In3Al3P2As4 (space group Cm) (-0.8% biaxial strain in the (010) plane) was studied in DFT (PBEsol), where its lattice constant a equals 13.53 Å, its lattice constant b equals 4.127 Å, its lattice constant c equals 11.53 Å, its density equals 4.490 g/cm³, its mean distance to the nearest neighbour equals 2.464 Å and its shortest distance from As to its first shell of neighbours equals 2.433 Å.
PdNi3Si4 (space group Pm) (-1% uniaxial strain along [001]) was studied in DFT (PBEsol), where its lattice constant a equals 5.214 Å, its lattice constant b equals 3.411 Å, its lattice constant c equals 5.614 Å, its density equals 6.566 g/cm³, its mean distance to the nearest neighbour equals 2.295 Å and its shortest distance from Si to its first shell of neighbours equals 2.233 Å.
Within DFT (LDA), CoPd2NiGe4 (space group Pm) (at 9 GPa) is found to have a lattice constant a of 5.442 Å, a lattice constant b of 3.330 Å, a lattice constant c of 5.895 Å, a density of 9.652 g/cm³, a mean distance to the nearest neighbour of 2.339 Å and a shortest distance from Co to its first shell of neighbours of 2.324 Å.
Experiment gives unstrained ZrO2 (tetragonal, P42/nmc) a = 5.11 Å (face-centred fluorite-type cell) and a density of 6.09 g/cm³ (ceramic, Y2O3-stabilised). zirconium(IV) oxide (ZrO2) (space group P42/nmc) (+0.75% biaxial strain in the (110) plane) was studied in DFT (PBE), where its lattice constant a equals 3.631 Å, its lattice constant c equals 5.320 Å, its density equals 5.835 g/cm³, its mean distance to the nearest neighbour equals 2.079 Å, its shortest distance from O to its first shell of neighbours equals 2.079 Å and its longest distance from O to its first shell of neighbours equals 2.079 Å.
Within DFT (PBE), RuCoPdNi (space group Pmmm) (+1.5% biaxial strain in the (001) plane) is found to have a lattice constant a of 3.590 Å, a lattice constant b of 3.831 Å, a lattice constant c of 3.831 Å, a density of 10.24 g/cm³, a mean distance to the nearest neighbour of 2.625 Å and a shortest distance from Ni to its first shell of neighbours of 2.625 Å.
ordered Hf0.4Zr0.6C (space group R-3m) (-1% biaxial strain in the (10-10) plane) was studied in DFT (PBE), where its lattice constant a equals 3.318 Å, its lattice constant c equals 40.17 Å, its density equals 9.056 g/cm³, its mean distance to the nearest neighbour equals 2.323 Å, its shortest distance from Hf to its first shell of neighbours equals 2.313 Å and its longest distance from Hf to its first shell of neighbours equals 2.333 Å.
Within DFT (r2SCAN), Ba3WS6 (space group Fm-3m) (at 4.5 GPa) is found to have a lattice constant a of 10.26 Å, a density of 4.845 g/cm³, a mean distance to the nearest neighbour of 2.640 Å, a shortest distance from Ba to its first shell of neighbours of 2.798 Å, a longest distance from Ba to its first shell of neighbours of 3.636 Å and a change in volume of -6.988 %.
HfZr2O6 (space group Immm) (at 4 GPa) was studied in DFT (PBEsol), where its lattice constant a equals 3.554 Å, its lattice constant b equals 5.027 Å, its lattice constant c equals 10.66 Å, its density equals 7.966 g/cm³ and its mean distance to the nearest neighbour equals 2.169 Å.
Within DFT (PBEsol), Hf5CN4 (space group R-3m) (+1% uniaxial strain along [0001]) is found to have a lattice constant a of 3.188 Å, a lattice constant c of 39.40 Å, a density of 13.80 g/cm³, a mean distance to the nearest neighbour of 2.251 Å, a shortest distance from C to its first shell of neighbours of 2.257 Å and a longest distance from C to its first shell of neighbours of 2.257 Å.
Measurements on unstrained ZnS (α (hexagonal), P63mc) find a density of 4.09 g/cm³ (theoretical density). Within DFT (PBEsol), zinc monosulfide (ZnS) (space group P63mc) (+1% biaxial strain in the (0001) plane) is found to have a lattice constant a of 3.826 Å, a lattice constant c of 61.49 Å, a density of 4.151 g/cm³, a mean distance to the nearest neighbour of 2.324 Å, a shortest distance from S to its first shell of neighbours of 2.323 Å and a longest distance from S to its first shell of neighbours of 2.335 Å.
Within DFT (PBE), ordered Zn0.25Cd0.75O (space group P-43m) (+0.5% biaxial strain in the (111) plane) is found to have a lattice constant a of 5.018 Å, a density of 6.133 g/cm³, a mean distance to the nearest neighbour of 2.096 Å, a shortest distance from Zn to its first shell of neighbours of 2.015 Å, a longest distance from Zn to its first shell of neighbours of 2.017 Å and a strain normal to the (111) plane of -0.522 %.
SnGe4SSe4 (space group C2/m) (+1% biaxial strain in the (001) plane) was studied in DFT (PBEsol), where its lattice constant a equals 13.24 Å, its lattice constant b equals 3.991 Å, its lattice constant c equals 9.648 Å, its density equals 5.664 g/cm³, its mean distance to the nearest neighbour equals 2.739 Å and its shortest distance from Sn to its first shell of neighbours equals 2.877 Å.
Measurements on unstrained Zr0.5Ti0.5O2 (orthorhombic, Pbcn) find a density of 5.15 g/cm³ (theoretical density from unit cell). Within DFT (PBE), ordered Zr0.5Ti0.5O2 (space group P21/m) (+0.75% biaxial strain in the (100) plane) is found to have a lattice constant a of 5.362 Å, a lattice constant b of 3.486 Å, a lattice constant c of 7.469 Å, a density of 4.971 g/cm³, a mean distance to the nearest neighbour of 1.981 Å and a shortest distance from O to its first shell of neighbours of 1.940 Å.
Within rev-vdW-DF2, ordered SnS0.5Se0.5 (space group Amm2) (-2% biaxial strain in the (001) plane) is found to have a lattice constant a of 4.110 Å, a lattice constant b of 4.102 Å, a lattice constant c of 11.70 Å, a density of 5.865 g/cm³, a mean distance to the nearest neighbour of 2.687 Å and a shortest distance from Sn to its first shell of neighbours of 2.622 Å.
LiEuErSe3 (space group C2/m) was studied in PBE+U, where its lattice constant a equals 17.62 Å, its lattice constant b equals 4.105 Å, its lattice constant c equals 8.638 Å and its β of the conventional cell equals 104.2 °.
In the lab, unstrained SiC (moissanite, P63mc) shows a density of 3.22 g/cm³ (single crystal). Within DFT (r2SCAN), carborundum (SiC) (space group Pmm2) (-1.2% biaxial strain in the (010) plane) is found to have a lattice constant a of 2.861 Å, a lattice constant b of 6.771 Å, a lattice constant c of 4.307 Å, a density of 3.192 g/cm³, a mean distance to the nearest neighbour of 1.814 Å and a shortest distance from C to its first shell of neighbours of 1.593 Å.
VNi9Ga2 (space group P4/mmm) was studied in DFT (PBE), where its lattice constant a equals 3.569 Å and its lattice constant c equals 10.65 Å.
Ag2Cu3NiSn2 (space group Pm) (+2% uniaxial strain along [001]) was studied in DFT (PBEsol), where its lattice constant a equals 4.937 Å, its lattice constant b equals 4.384 Å, its lattice constant c equals 5.596 Å, its density equals 9.633 g/cm³, its mean distance to the nearest neighbour equals 2.651 Å and its shortest distance from Ag to its first shell of neighbours equals 2.657 Å.
ordered Sc0.5Ga0.5N (space group R-3m) was studied in DFT (PBEsol), where its lattice constant a equals 3.105 Å, its lattice constant c equals 14.75 Å, its density equals 5.771 g/cm³ and its mean distance to the nearest neighbour equals 2.161 Å.
Within PBE+U, Er2Mn3Sb3O14 (space group C2/m) is found to have a lattice constant a of 12.29 Å, a lattice constant b of 7.327 Å, a lattice constant c of 7.254 Å and a β of the conventional cell of 123.8 °.
Within DFT (PBE), BaCaRe2H18 (space group P-3m1) is found to have a lattice constant a of 5.046 Å, a lattice constant c of 9.273 Å, a density of 4.613 g/cm³, a mean distance to the nearest neighbour of 1.780 Å, a shortest distance from H to its first shell of neighbours of 1.674 Å and a longest distance from H to its first shell of neighbours of 2.063 Å.
InGaTe2 (space group I4/mcm) was studied in DFT (PBEsol), where its lattice constant a equals 8.021 Å, its lattice constant c equals 6.989 Å, its density equals 6.497 g/cm³ and its mean distance to the nearest neighbour equals 2.962 Å.
In experiments on unstrained Cu2ZnGeSe4 (tetragonal stannite, I-42m), the density is 5.54 g/cm³ (calculated from X-ray cell). In experiments on unstrained Cu2ZnGeSe4 (I-42m), a = 5.611, c = 11.051 Å (295 K, X-ray powder diffraction). Within DFT (PBEsol), stannite CZGeSe (+1% biaxial strain in the (001) plane) is found to have a lattice constant a of 5.618 Å, a lattice constant c of 10.96 Å, a density of 5.579 g/cm³, a mean distance to the nearest neighbour of 2.394 Å, a shortest distance from Ge to its first shell of neighbours of 2.427 Å and a longest distance from Ge to its first shell of neighbours of 2.427 Å.
Experiment gives MnSiO3 (rhodonite, P-1) at ambient pressure a density of 3.57 g/cm³ (natural mineral, may contain Ca). Within DFT (PBEsol), manganese(II) metasilicate (MnSiO3) (space group R3c) (at 2.5 GPa) is found to have a lattice constant a of 4.941 Å, a lattice constant c of 12.17 Å, a density of 5.075 g/cm³, a mean distance to the nearest neighbour of 1.850 Å and a mean distance from the Si site to its 6 nearest neighbours of 1.799 Å.